DFT results

crystal, space group, system, functional, EA [eV], experiment
I2 Zn1, -, "Br atom occupying an I lattice site in a sheet, 1 in 24", DFT (LDA), 3.31, -
Cl2 Co1, -, isolated sheet, PW91, 5.88, -
Nb1 P1, "I4₁md, No. 109", "(110)-oriented surface, 8.2 Å film", revPBE, 3.77, -
Al2 In1 N3, "Cmc2₁, No. 36", "(110)-oriented surface, 4.9 Å film", DFT-PBE, 4.04, -
S1 Se1 Sn1, "C2/m, No. 12", "isolated sheet, 2 layers", PBE+D3(BJ), 5.25, -
hexagonal-diamond Ge, P63/mmc, "(11-20) surface, 8.0 Å film, hydrogen-capped", SCAN, 3.14, -
Mo1 S8 W3, "Cm, No. 8", "isolated sheet, 1 layer", hybrid DFT (HSE06), 3.71, -
O4 Si1 Sn1, "P4̄2₁m, No. 113", "(100)-oriented surface, 9.1 Å film", HSE06@PBE, 5.19, -
Mg2CdZnO4, P3m1, "(11-20) surface, 8.2 Å film", DFT (LDA), 4.29, -
Cl2 Cs1 Rb1, "P3̄m1, No. 164", "(101̄0)-oriented surface, 8.0 Å film", DFT-PBE, 1.71, -
wurtzite GaN, -, "(101̄0)-oriented surface, 8.4 Å film", r2SCAN+rVV10, 4.13, "electron affinity = 4.06 eV ((10-10) face, scanning tunnelling spectroscopy in vacuum)"
O2 Zr1, -, "film, in (100) orientation,, about 8 Å thick, with S for the outermost O", DFT-PBE, 5.10, -
Cd1 K1 Sb1, "P4/nmm, No. 129", "(100)-oriented surface, 9.6 Å film", DFT-PBEsol, 2.79, -
SnGe, Pmma, "(001) surface, 6.2 Å film, hydrogen-capped", DFT-PBEsol, 4.25, -
CaBe2As2, P-3m1, "(11-20) surface, 11.4 Å film", hybrid DFT (HSE06), 2.61, -
β-Ga₂Se₃, "Cc, No. 9", "(010)-oriented surface, 17.5 Å film", DFT (LDA), 4.30, -